First-principles data

According to HSE06, the lonsdaleite germanium(10-11) surface (10.7 Å film, hydrogen-capped) has an electron affinity χ of 3.4 eV.
According to SevenNet-l3i5+D3(BJ) (machine-learned potential), the bismuth oxyselenide(100) surface (I4/mmm, No. 139) (7.7 Å film) has a γ_surf of 0.8 J/m^2.
At the PBEsol level, the point defect Va_C× in CrMo3C2N2 (P-6m2, No. 187) (32-atom cell) shows an average outward displacement of the defect's nearest neighbors of 0.040 Å and a largest host-atom relaxation distance of 0.068 Å.
At the AM05 level, In3AlSb4 (Pmm2, No. 25) shows a volume of 34 A^3/atom.
According to optB88-vdW, the (010) surface of IrCu2Al3 (Cmmm) (18.8 Å film) has a work function φ of 4.7 eV.
At the PBE level, a (11-20)-oriented film of tantalum carbide (about 8 Å thick, with V for the outermost Ta) shows an average distance from each atom to its closest neighbor of 2.099 Å, a vertical distance between the top and bottom atoms of 5.535 Å and a minimum distance d_min from a substitution site to any atom in the rest of the slab of 1.942 Å.
According to PBE+D2, GeScSbSe4 (R3m) (remark: doubtful: it includes the strain energy of another functional's geometry) has an E_form of -0.4 eV per atom.
According to PBE+D3(BJ), the point defect Sb_Se (site 1 of 4) in Cd3Se2Te (P3m1, No. 156) (8.33% Sb) (remark: doubtful) has a cell spin magnetic moment of 0.001 μ_B and a largest atomic spin magnetic moment of 0.000 μ_B.
According to PBE, Mg3ZnCd2S3Se3 (Cm) has a Γ-point frequency of the computational cell's topmost phonon branch of 328.0 cm-1, a mixing energy relative to MgZnSSe and MgCdSSe in the R3m structure of -3.590 meV/atom and a hole conductivity effective mass (directional harmonic mean) of 0.415 m0.
At the PET-OMat-S (machine-learned potential) level, the point defect Te_Se× in HgZnSeTe (R3m, No. 160) (28-atom cell, from the pure elements) shows a defect formation enthalpy ΔHf of 0.3 eV.
At the AM05 level, the point defect Ti_Si× (site 1 of 4) in HfTiSi4 (Amm2, No. 38) (30-atom cell, from the pure elements) (remark: doubtful: it includes the strain energy of another functional's geometry) shows a defect formation enthalpy ΔHf of 0.0 eV.
At the PBE level, Sc5AlN6 (P31m, No. 157) (remark: doubtful: the cell and its end members may not have kept one structure) shows a mixing energy relative to AlN and ScN in the P63mc structure of 66.76 meV/atom.
According to r2SCAN, the AgTaS3(110) surface (Cmcm, No. 63) (9.7 Å film) has a γ_surf of 0.9 J/m^2.
At the MACE-MPA-0 (machine-learned potential) level, RuCoSi2 (P21, No. 4) shows a volume of 12 A^3/atom.
According to HSE06, the hafnium titanate(100) surface (I-4m2, No. 119) (3.9 Å film) has a calculated smallest valence-to-conduction band gap at the same k-point of 5.614 eV.
According to r2SCAN, the MgZn3O4(11-20) surface (R-3m, No. 166) (7.6 Å film) has a valence band maximum below the vacuum level of 5.0 eV.
At the r2SCAN level, NiAs-type PtSn shows a lattice parameter a of 4.141 Å and a unit-cell edge length c of 5.482 Å. In experiments on it, a = 4.111, c = 5.439 Å (NiAs type (B8), X-ray diffraction).
At the HSEsol level, the (010) surface of Ge2SSe (Cm) (5.8 Å film) shows a calculated bandgap of 0.9 eV. As measured, bulk Ge2SSe (alloy, Pnma) has a band gap of 1.28 eV (optical absorption).
According to LAK, the point defect Se_I in a sheet of Sb2S2BrI (25% Se) has a cell spin magnetic moment of 1 μ_B and a largest atomic spin magnetic moment of 0.210 μ_B.
According to r2SCAN+D3(BJ), Hf3ZrTe4SSe3 (Cm) has a density ρ of 6.935 g cm⁻³, an average distance from each atom to its closest neighbor of 2.706 Å, a lattice parameter a of 27.01 Å, a length of lattice vector b of 3.846 Å, a unit-cell edge length c of 6.648 Å and a lattice parameter β (conventional cell) of 102.9 deg.
At the LDA level, the rock-salt niobium carbide(001) surface (Fm-3m, No. 225) (6.7 Å film) shows an average DOS within approximately ±0.2 eV of the Fermi level of 0.399 states/eV per atom.
At the PBEsol level, the point defect In_Sn in SnSi3C2Ge2 (P3m1, No. 156) (1 in 4) shows a lattice parameter a of 3.582 Å, a unit-cell edge length c of 12.16 Å, an average of the 4 shortest interatomic distances from the doping site of 2.235 Å and a relative change in volume per atom of -0.254 %.
According to AM05, the TiSnTe4(110) surface (Imma, No. 74) (5.7 Å film) has an average DOS within approximately ±0.2 eV of the Fermi level of 0.361 states/eV per atom.
At the SevenNet-0 (machine-learned potential) level, MoGeSi (I4mm, No. 107) shows an E_form of -0.4 eV per atom.
At the LAK level, tungsten shows an average DOS within approximately ±0.4 eV of the Fermi level of 0.365 states/eV per atom.
At the PBEsol level, zirconium titanate (I41/a, No. 88) shows a hole conductivity effective mass (directional harmonic mean) of 1.665 m0.
According to LDA, the point defect P_O (next to 2 Ir and 1 Ru) in RuIrO4 (Cmmm, No. 65) (under -1.5% of biaxial strain in the (100) plane ({110} on the underlying tetragonal axes), 1 in 16) (remark: doubtful: it includes the strain energy of another functional's geometry) has a ΔE_sub of 3.6 eV.
At the PBE+D3(BJ) level, the point defect As_Te in trigonal tellurium (1 in 27) shows a lattice parameter a of 4.326 Å, a unit-cell edge length c of 5.842 Å, an average of the 2 shortest interatomic distances from the doping site of 2.732 Å and a relative change in volume per atom of -1.583 %.
According to PBEsol, rock-salt CaTe (Fm-3m) has a calculated bandgap of 1.4 eV. Experimentally, it has an optical gap of 4.1 eV.
At the r2SCAN level, the CrCS(100) surface (Pmn21, No. 31) (7.2 Å film) (remark: doubtful: it includes the strain energy of another functional's geometry) shows a γ_surf of 0.7 J/m^2.
According to PBEsol, Ga2CO (R3m) has an elastic stiffness c33 of 238.5 GPa and an elastic stiffness c44 of 60.73 GPa.
At the LDA level, Zr4PtZn (C2/m, No. 12) shows a shortest interatomic distance of 2.838 Å.